compound	symmetry	case	method	remark	result	observed
GeScSbSe4	-	atomically thin sheet, bilayer, parallel stacking, Se over Se	PBE+D3(BJ)	doubtful	ionization energy 4.87 eV	-
CdI2	-	sheet, two layers, turned 180°, I over a deeper I	revPBE+D3(BJ)+SOC	-	electron affinity 3.75 eV	-
CaMgCd2Cl8	P2/m, no. 10	(1+1) SL	SevenNet-0+D3(BJ) (machine-learned potential)	-	volume 24.9 Å³ per atom	-
InGaSeTe	-	sheet	PBE+D4	doubtful	ionization energy 5.41 eV	-
Mg4SSeTe2	P4mm	-	HSE06	-	calculated band gap 1.70 eV	-
ScSbSe2Te	-	atomically thin sheet, 2L, θ = 180°, Te atop Se	HSE03	doubtful: the gap is so narrow that the bands may be crossed or inverted	calculated smallest direct gap 0.062 eV	-
LaScAl2O6	P4/mmm, no. 123	(1+1) SL	r²SCAN	-	formation energy -3.44 eV per atom	-
Au2Pd2In3Sn	Pmm2, no. 25	-	PBEsol	doubtful: it includes the strain energy of another functional's geometry	formation energy -0.33 eV per atom	-
VS2	-	atomically thin sheet, bilayer, parallel stacking, S over S	PBE+D3(BJ)	-	work function 5.95 eV	-
HfFeNi	Imma, no. 74	(1+1) SL	PBE	-	mean distance from Fe to its 6 nearest neighbours 2.450 Å	-
HfZrO4	P-4m2	-	PBE	doubtful	hole mass (harmonic mean over directions) 1.220 m_e	-
WGe2	I4/mmm, no. 139	-	LDA	-	density 12.47 g/cm³; mean distance to the nearest neighbour 2.655 Å; lattice constant a 3.283 Å; lattice constant c 8.133 Å; mean distance from Ge to its 10 nearest neighbours 2.697 Å	density 12.1 g/cm³ (MoSi2 type, X-ray density, Ge-rich limit of homogeneity range, X-ray powder diffraction), a = 3.32, c = 8.192 Å (β, C11b MoSi2-type, high-pressure synthesised phase)
anatase-type ZrO2	-	-	PBE	-	mean electronic relative permittivity 4.438	ZrO2 (phase not stated): electronic permittivity 4.8 (refractive index squared)
fcc Ag	-	-	r2SCAN+D4	-	density of states within about 0.4 eV of the Fermi level 0.253 states/eV per atom; Drude plasma energy (mean over directions) 9.383 eV; resistivity times mean free path, ρλ (mean over directions) 8.443 10⁻¹⁶ Ω m²	plasma energy 9.01 eV (Drude fit by eye to infrared optical constants)
BaNi2As2	C2/m	-	revPBE	doubtful: it includes the strain energy of another functional's geometry	formation energy -0.61 eV per atom	-
TiPdCdZn	Pmm2, no. 25	-	PBE	doubtful: the average over energy may be far from the value at the Fermi level itself, and can even change the other way	density of states within about 0.4 eV of the Fermi level 0.756 states/eV per atom	-
MgSiS3	-	atomically thin sheet, parallel bilayer, S-on-Si stacking	rev-vdW-DF2	-	density of states within about 0.2 eV of the Fermi level 0.326 states/eV per atom; binding energy of the two layers 0.429 J/m²	-
Ta2SnPbS4	P-6m2, no. 187	(2+2) SL	PBEsol	doubtful	density of states within about 0.4 eV of the Fermi level 0.314 states/eV per atom	-
ZrSSe	-	atomically thin sheet, parallel bilayer, S-on-Se stacking	LDA	doubtful	electron affinity 5.64 eV	-
Ga2TeSe	-	sheet	PBE+D3(BJ)	-	lattice constant a 3.933 Å; mean distance to the nearest neighbour 2.519 Å; height between the outermost atoms 4.919 Å	-
ScTlS2	R-3m, no. 166	-	PBEsol	-	density 5.862 g/cm³; mean distance to the nearest neighbour 2.714 Å; lattice constant a 3.737 Å; lattice constant c 22.03 Å; mean distance from S to its 3 nearest neighbours 2.577 Å	-
PbBi2Te4	-	atomically thin sheet, bilayer, parallel stacking, Te above subsurface Te	r2SCAN+rVV10	-	electron affinity 4.38 eV	-
C15 CaAl2	Fd-3m	-	r²SCAN	-	volume 21.2 Å³ per atom	volume 21.49 Å³/atom (diffraction)
Hg2PbGeO6	R-3, no. 148	(1+1) SL	MACE-MPA-0 (machine-learned potential)	-	elastic Debye temperature 341.5 K	-